First-principles data

crystal & space group & case & observed & functional & remark & result \\
\hline
Si2CGe & P3m1 & - & - & GGA-PBEsol & - & cell parameter a 3.435 Å; c lattice constant 11.77 Å; mass per unit volume 3.889 g/cc; mean NN distance 2.055 Å \\
Nb3W3C2N4 & Cm & - & - & r²SCAN & - & DOS within ~0.4 eV of EF 0.150 states/eV per atom \\
Mg6S5Se & P3m1 & +2% biaxial strain in the (10-10) plane & - & GGA-PBEsol & - & c lattice constant 20.04 Å; mass per unit volume 2.264 g/cc; mean NN distance 2.469 Å; d_min(Se–first shell) 2.533 Å; maximum distance from Se to its first-shell neighbors 2.598 Å; strain along the (10-10) plane normal -2.107 % \\
FeCo2Pt & Pmm2 & +2.4% uniaxial strain along [010] & - & GGA-PBEsol & - & DOS within ~0.2 eV of EF 0.942 states/eV per atom; near-EF spin polarization -59.20 %; maximum atom-resolved spin moment 2.722 Bohr magnetons; E_strained − E_unstrained 6.970 meV atom⁻¹; longitudinal stress in uniaxial tension (+) or compression (−) 7.776 GPa \\
Cu2ZnGeTe4 & I-42m & +1% biaxial strain in the (001) plane, other dimensions held & - & r²SCAN & - & mean NN distance 2.597 Å; d_min(Zn–first shell) 2.688 Å; maximum distance from Zn to its first-shell neighbors 2.688 Å \\
BaAl2PbO6 & P4/mmm & - & - & MACE-MPA-0 (machine-learned potential) & without LO-TO splitting & ω_max(Γ) 616 cm-1 \\
SnVGe2 & P-4m2 & - & - & GGA-PBEsol & - & DOS within ~0.2 eV of EF 0.726 states/eV per atom; mean Fermi speed 2.305 10⁵ m/s; near-EF spin polarization 79.66 %; maximum atom-resolved spin moment 0.923 Bohr magnetons \\
CoNi3Cu2Sn2 & Pm & +1.6% biaxial strain in the (010) plane & - & GGA-PBEsol & - & cell parameter a 4.681 Å; unit cell dimension b 4.164 Å; c lattice constant 5.332 Å; mass per unit volume 9.580 g/cc; mean NN distance 2.559 Å; d_min(Sn–first shell) 2.613 Å \\
Li2TaNbN2Cl2 & P-6m2 & - & - & PBE+D3(BJ) & - & cell parameter a 3.051 Å; c lattice constant 37.77 Å; mass per unit volume 6.326 g/cc; mean NN distance 2.238 Å \\
Sn3N2P2 & P21/m & - & - & GGA-PBEsol & - & bulk elastic modulus 56 GPa \\
rutile germanium dioxide & P42/mnm & -3% biaxial strain in the (001) plane & unstrained GeO2 (P42/mnm): volume 9.21 Å³/atom (diffraction) & SevenNet-0 (machine-learned potential) & - & cell volume per atom 9 Å3/atom \\
Mg3Zn3SSe5 & P3m1 & on the lattice of Cd3Zn3SSe5 & - & LAK & - & harmonic mean of the directional hole effective masses 0.539 mₑ \\
MoVS3Se & P3m1 & -1.2% biaxial strain in the (0001) plane & - & PBE+D3(BJ) & - & cell volume per atom 17 Å3/atom \\
Co2Ni2GeSi3 & Pm & - & - & SevenNet-l3i5 (machine-learned potential) & - & cell volume per atom 12 Å3/atom \\
InGaSeTe & P-6m2 & - & - & PBE+D3(BJ) & - & lowest optical-branch frequency at the BZ center (negative for an imaginary mode) 19.78 cm-1 \\
Ge7C & P-43m & +3% biaxial strain in the (001) plane & - & SevenNet-l3i5 (machine-learned potential) & - & cell volume per atom 21 Å3/atom \\
B20 cobalt monosilicide & - & - & formation enthalpy -94.59 kJ/mol (298 K, Knudsen effusion mass spectrometry) & GGA-PBE & - & enthalpy of formation -0.6 eV atom⁻¹ \\
AuMn & Pm-3m & - & - & BLYP & not the ground state & cell volume per atom 17 Å3/atom \\
Sr2CdP2 & Ibam & on the lattice of Sr2ZnP2 & - & GGA-PBE & - & mean NN distance 2.758 Å; average of the 4 shortest interatomic distances from the Cd site 2.616 Å \\
CdGa2SnO6 & P-3m1 & - & - & HSE03 & - & calculated band gap Eg 0.3 eV \\
TaAl2 & I41/amd & at 4 GPa & - & GGA-PBE & - & cell parameter a 3.926 Å; c lattice constant 24.57 Å; mass per unit volume 8.240 g/cc; mean NN distance 2.703 Å; average of the 12 shortest interatomic distances from the Ta site 2.831 Å \\
ZrV3Si4 & Pm & - & - & PET-OMat-S (machine-learned potential) & without LO-TO splitting & ω_max(Γ) 457 cm-1 \\
Cu2O & Pn-3m & -1.5% uniaxial strain along [111] & - & PBE+U & - & lowest optical-branch frequency at the BZ center (negative for an imaginary mode) 56.04 cm-1 \\
InBeN & Cmce & - & - & PET-MAD-S 1.6 (machine-learned potential) & - & G_VRH 43.64 GPa; Young's modulus E in the Hill approximation 107.9 GPa \\